DFT-LDA run on B2 ScCu (space group Pm-3m) finished: D(E) averaged from about 0.2 eV below to about 0.2 eV above E_F = 0.664 states/eV per atom, mean Fermi velocity ⟨v_F⟩ = 4.893 10⁵ m/s, isotropic shear modulus μ (Hill approximation) = 43.92 GPa, isotropic Young's modulus in the Voigt–Reuss–Hill (VRH) scheme = 116.0 GPa, C11 = 148.8 GPa, C12 = 86.88 GPa
DFT (PBE) run on Ga3AlSb2As2 (space group Cm) finished: D_calc = 4.842 g/cm3, average nearest-neighbor distance = 2.543 Å, lattice parameter along the a axis = 14.06 Å, length of lattice vector b = 4.245 Å, c lattice constant = 7.345 Å, β angle of the conventional unit cell = 100.1 deg
DFT-LDA run on Al4CuRu (space group #97) (remark: doubtful: it includes the strain energy of another functional's geometry) finished: ΔH_f = -0.3 eV atom⁻¹
HSE03 run on wurtzite MgO, +0.75% isotropic strain within the (0001) plane finished: calculated band gap = 4.7 eV [experiment: unstrained MgO (rocksalt, Fm-3m): band gap 7.77 eV (300 K)]
MACE-MPA-0 (machine-learned potential) run on Nb5W (space group #10) finished: ΔH_f = 0.0 eV atom⁻¹
MACE-MPA-0 (machine-learned potential) run on Fe2STe, sheet, +4.8% uniaxial strain in its plane, at right angles to a shortest lattice vector, other dimensions held finished: E_strain = 9.246 meV per atom, 2D uniaxial stress σ (positive in tension) = 1.756 N/m
r²SCAN+D3(BJ) run on Ti2BiKO6 (space group #12) finished: ΔH_f = -2.6 eV atom⁻¹
DFT (PBEsol) run on AgCrS2 (space group R3m), -1.5% biaxial strain in the (0001) plane finished: V/N = 17 Å³ per atom [experiment: unstrained AgCrS2 (R3m): volume 18.11 Å³/atom (diffraction)]
PBE+D3(BJ) run on Sb2CO5 (space group #44), under 4.5 GPa finished: V/N = 12 Å³ per atom
DFT (PBEsol) run on C, 2D slab, biaxial in-plane strain ε = +2.4% finished: E_strain = 36.97 meV per atom, average in-plane stress (tensile positive) = 9.080 N/m
DFT (PBE) run on Ni2CoRu (space group #216) finished: total magnetic moment per atom = 0.9 μB/atom
r²SCAN+D3(BJ) run on In2TlP3 (space group #119) finished: calculated band gap = 0.4 eV
DFT (PBE) run on VAu4 (space group I4/m), -2.4% biaxial strain in the (110) plane finished: c lattice constant = 3.947 Å, D_calc = 16.44 g/cm3, average nearest-neighbor distance = 2.811 Å, distance from vanadium to the closest atom in its first coordination shell = 2.809 Å, d_max from V to its first coordination shell = 3.012 Å, lattice strain perpendicular to the (110) planes = 3.577 % [experiment: unstrained VAu4 (Ni4Mo type, I4/m): c = 3.98 Å (ordered, body-centred tetragonal cell)]
PBE0@PBE run on Pb4Nb2O9 (space group P-3m1) finished: calculated direct gap E_g,dir = 4.489 eV
rev-vdW-DF2 run on PbTiSe3 (space group R3m) finished: D(E) averaged from about 0.2 eV below to about 0.2 eV above E_F = 0.418 states/eV per atom
DFT (PBE) run on ordered AlP0.5As0.5 (space group #8) finished: calculated direct gap E_g,dir = 1.756 eV
DFT (r2SCAN) run on PtCu (space group #123) finished: mean Fermi velocity ⟨v_F⟩ = 4.428 10⁵ m/s
optB88-vdW run on KCsHCl (space group #99), +1.2% [001] uniaxial strain finished: V/N = 33 Å³ per atom
LAK run on cubic AgCs2SbBr6 finished: conduction-band effective mass = 0.29 mₑ
revTPSS run on moncheite (PtTe2) finished: D(E) averaged from about 0.2 eV below to about 0.2 eV above E_F = 0.420 states/eV per atom
rev-vdW-DF2 run on PbGe2C (space group #156), -1% isotropic strain within the (0001) plane finished: D(E) averaged from about 0.2 eV below to about 0.2 eV above E_F = 0.454 states/eV per atom, mean Fermi velocity ⟨v_F⟩ = 5.551 10⁵ m/s, mean in-plane stress (negative in compression) = -2.041 GPa
DFT (PBE) run on TaHfC2 (space group #166) (remark: doubtful: it includes the strain energy of another functional's geometry) finished: ΔH_f = -0.9 eV atom⁻¹
DFT (PBEsol) run on Ni2CoFe2 (space group #107) finished: V/N = 11 Å³ per atom
DFT (PBE) run on BaPbZrRuO6 (space group P4mm) finished: calculated band gap = 0.0 eV
DFT (PBE) run on anti-K2NiF4-type Ba4Sb2O (remark: without LO-TO splitting) finished: highest-frequency Γ mode without LO–TO splitting = 188 cm⁻¹
DFT (PBE) run on Sc2CO (space group #187) finished: ΔH_f = -1.8 eV atom⁻¹
DFT (PBE) run on SnSiGeO6 (space group #1), -4.5% isotropic strain within the (001) plane finished: conduction-band effective mass = 0.47 mₑ
PET-OMAD-S (machine-learned potential) run on Ga2Sr (space group #191), +0.8% [1-100] uniaxial strain finished: V/N = 25 Å³ per atom
DFT-LDA run on orthorhombic InS (space group Pnnm), started as Pnnm finished: Debye temperature (elastic) = 236.8 K
DFT (PBE) run on CuNaH2S2 (space group #49), ε_biax = +1% in the (010) plane, all other strains zero finished: conduction-band effective mass = 0.34 mₑ
DFT (r2SCAN) run on CuAgCl2 (space group #156) finished: lowest optical phonon frequency at Γ (imaginary shown as negative) = 16.95 cm⁻¹
hybrid DFT (HSE06) run on NiZrO3 (space group R3c) finished: calculated direct gap E_g,dir = 5.154 eV, maximum spin magnetic moment on a single atom = 1.687 Bohr magnetons